| Crystal | Space group | Case | Theory | Computed VBM–CBM gap [eV] | experiment |
|---|---|---|---|---|---|
| Ca2ZnO2ClBr | I4mm | on the lattice of Sr2ZnO2ClBr | GAM | 2.0 | - |
| HfNbV2C4 | P2/m | - | r2SCAN | 0.0 | - |
| AcScSO6 | P312 | - | HSE12+SOC | 4.8 | - |
| Cs2MgH4 | I4/mmm | - | r2SCAN | 3.5 | - |
| TiNb2Si2C5 | R3m | on the lattice of HfNb2Si2C5 | HSE06 | 0.0 | - |
| NaLiCdTiO4 | I-4 | -3% isotropic strain within the (001) plane | HSE06 | 4.5 | - |
| LaYO3 | P-3m1 | - | revM06 | 7.3 | - |
| Pb3ZnS3Te | R3m | - | TASK | 1.6 | - |
| Fe3PtNi2 | Cmmm | - | HSE06 | 0.0 | - |
| SnGe4Pb | P3m1 | - | HSE12 | 0.0 | - |
| Sn3GeSe4 | Pm | - | r²SCAN+rVV10 | 0.8 | - |
| LaAgMo2O8 | I-4 | +3% isotropic strain within the (001) plane | HSE06 | 4.1 | - |
| Zn2GaPN4 | I-4 | - | M06-SX | 4.3 | - |
| LaPd3Si | P4mm | - | PBEsol+DMFT | 0.0 | - |
| Ga5AlAs4Sb2 | Pmm2 | - | LDA | 0.0 | - |
| inverse Heusler Fe2NiSi | - | - | HSE06 | 0.0 | - |
| CsNaS | P-6m2 | - | HSE06 | 2.9 | - |
| Co2N | Pnnm | - | HLE17 | 0.0 | - |
| Sc3S4 | I4/mmm | - | r²SCAN+D3(BJ) | 0.0 | - |
| TaNb3C4 | I4/mmm | - | HSE06 | 0.0 | - |
| RuPt3 | Pm-3m | - | HSE06 | 0.0 | - |
| Cs4BaSr3As2Sb2 | Fmm2 | - | r2SCAN | 1.4 | - |
| TaCuSn | P63/mmc | - | WC | 0.0 | - |
| Sc4InSnC2 | P-6m2 | - | r²SCAN-L | 0.0 | - |
| Hf3ZrCN3 | Pmmm | - | HSE06 | 0.0 | - |
| SrCu2O2 | I41/amd | uniaxial strain ε = -2% along [001] | PBEsol | 1.7 | unstrained SrCu2O2 (tetragonal, I41/amd): band gap 3.3 eV (direct) |
| MoNi5 | Cmmm | at 8 GPa | HSE06 | 0.0 | - |
| Fr2AsOF5 | I4mm | - | LMBJ | 6.1 | - |
| LaOBr | P4/nmm | at 1.5 GPa | r²SCAN+D3(BJ)-ATM | 4.2 | LaOBr (P4/nmm) at ambient pressure: optical gap 5.35 eV (powder, diffuse reflectance edge) |
| BaAu2SiTe3Se | P1 | - | HSE06 | 1.4 | - |
| TiAgF6 | P-1 | +1% isotropic strain within the (001) plane | HSE06 | 2.6 | - |
| K3RbCl4 | Cmmm | - | GW (G0W0@HSE06) | 8.4 | - |